Computed values

HfZrSnO5 (P21/c) was studied in r2SCAN+rVV10, where its computed E_g equals 3.22 eV.

Co2 Ge2 Mo1 Ti1 (P-42c) was studied in HSE06, where its computed E_g equals 1.07 eV.

Within r²SCAN, Cu1 Si2 V1 (P63/mmc) is found to have a computed E_g of 0.00 eV.

Within r²SCAN, BaIn2Se4 (Pnma) is found to have a computed E_g of 0.87 eV. Experimentally, BaIn2Se4 (Fddd) has a band gap of 2.62 eV (single crystal, 11 K, optical energy gap).

Cl6 I6 K2 Pt3 Ti1 (C2/m) (start: HSE06) was studied in GW (G0W0 from HSE06), where its computed E_g equals 2.31 eV.

MoCo (P4/mmm) was studied in r²SCAN, where its computed E_g equals 0.00 eV.

Hg2 S4 Sn1 (P-42m) was studied in r2SCAN+rVV10, where its computed E_g equals 1.03 eV.

Within HSE06, beta-germanium(II) telluride is found to have a computed E_g of 0.42 eV. Measurements on GeTe (amorphous) find an optical gap of 0.5 eV (300 K, photon energy where absorption coefficient is 100 cm-1, optical absorption).

O5 Ru2 V1 (P1) was studied in r2SCAN+U, where its computed E_g equals 0.13 eV.

CsCl-type RbBr (Pm-3m) (no spin) was studied in r²SCAN, where its computed E_g equals 4.82 eV. In the lab, RbBr (Fm-3m) shows a band gap of 7.7 eV (single crystal).

Within r2SCAN+rVV10, Nb1 Pd1 S3 (P21/m) is found to have a computed E_g of 0.00 eV.

Within HSE06+D3, Y2CoSnO6 (P21/c) is found to have a computed E_g of 3.56 eV.

Within r2SCAN+U, BeAl2TiO6 (Pnma) is found to have a computed E_g of 3.96 eV.

Within PBEsol, Ir1 Os1 Ti3 (I4mm) is found to have a computed E_g of 0.00 eV.

Within r²SCAN, Be3 In2 O4 (Pca21) is found to have a computed E_g of 0.00 eV.

As2 K1 Mn4 Na1 Te2 (Amm2) was studied in r2SCAN+rVV10, where its computed E_g equals 0.84 eV.

Within HSE06, Al1 As2 Ga1 Se1 Zn1 (P3m1) is found to have a computed E_g of 1.71 eV.

Cs5Li3Al6TiF30 (Cm) was studied in HSE06, where its computed E_g equals 7.01 eV.

Within r²SCAN, Al1 S3 Sr2 (Pmc21) is found to have a computed E_g of 0.34 eV.

Mg2 N4 Si1 Zn2 (Pbca) was studied in r²SCAN, where its computed E_g equals 1.44 eV.

Within r2SCAN+U, Co1 Mg1 O2 (P3m1) is found to have a computed E_g of 2.21 eV.

Within HSE06, B1 C8 N1 (Cc) is found to have a computed E_g of 0.51 eV.

S2 Te1 Zn3 (P31) was studied in HSE06, where its computed E_g equals 2.45 eV.

Within G0W0 with spin-orbit coupling, bismuth vanadium tetraoxide (BiVO4) (P21/c) is found to have a computed E_g of 3.13 eV.